Compound & Space group & System & Functional & Remark & Result & experiment \\
\hline
silver tantalate (AgTaO$_{3}$) & R-3c, No. 167 & - & PBEsol & - & mean electronic relative permittivity 6.919; long-wavelength refractive index (mean over directions) 2.630; birefringence (extraordinary less ordinary index) 0.003 & - \\
sodium lanthanum scandium telluride (Na$_{2}$LaScTe$_{4}$) & P2/m, No. 10 & - & r2SCAN & - & mean electronic relative permittivity 7.016; long-wavelength refractive index (mean over directions) 2.649 & - \\
BaTeF$_{6}$ & C2/m, No. 12 & on the lattice of SrTeF6 & PBEsol & doubtful: a control may not isolate what it is meant to, or may not be quite as described & mean electronic relative permittivity 2.258 & - \\
carbon diselenide (CSe$_{2}$) & C222$_{1}$, No. 20 & - & r2SCAN & doubtful & mean electronic relative permittivity 10.39; long-wavelength refractive index (mean over directions) 3.223 & - \\
scandium copper oxide (Sc$_{3}$CuO$_{6}$) & P-1, No. 2 & +3% biaxial strain in the (010) plane & r2SCAN & doubtful & mean electronic relative permittivity 6.065; long-wavelength refractive index (mean over directions) 2.463 & - \\
AlGaSrTe$_{2}$S$_{2}$ & Pnc2, No. 30 & - & r²SCAN+D3(BJ)-ATM & - & mean electronic relative permittivity 5.669; long-wavelength refractive index (mean over directions) 2.381 & - \\
indium gallium phosphide (In$_{4}$GaP$_{5}$) & I-4, No. 82 & - & r²SCAN+D3(BJ)-ATM & doubtful & mean electronic relative permittivity 9.597; long-wavelength refractive index (mean over directions) 3.098 & - \\
ZrRb$_{2}$F$_{4}$Cl$_{2}$ & C2/m, No. 12 & - & r²SCAN+D3(BJ) & - & mean electronic relative permittivity 2.333; long-wavelength refractive index (mean over directions) 1.527 & - \\
tetragonal zinc diphosphide & - & +2% biaxial strain in the (001) plane & r²SCAN+D3(BJ) & - & mean electronic relative permittivity 9.019; long-wavelength refractive index (mean over directions) 3.003 & unstrained ZnP2 (P41212): refractive index 3.115 (single crystal, at 632.8 nm, along c, 293 K) \\
ThSe2Cl2 & C2/m & - & N12 & doubtful & mean electronic relative permittivity 4.668; long-wavelength refractive index (mean over directions) 2.160 & - \\
Zn$_{2}$Cd$_{2}$S$_{3}$Se & Pm, No. 6 & on the lattice of Mg2Zn2S3Se & r²SCAN+D4 & - & mean electronic relative permittivity 5.643; long-wavelength refractive index (mean over directions) 2.376 & - \\
calcium bismuth niobium oxide (Ca$_{2}$BiNbO$_{6}$) & R-3, No. 148 & - & r2SCAN & - & mean electronic relative permittivity 5.390; long-wavelength refractive index (mean over directions) 2.322; birefringence (extraordinary less ordinary index) -0.017 & - \\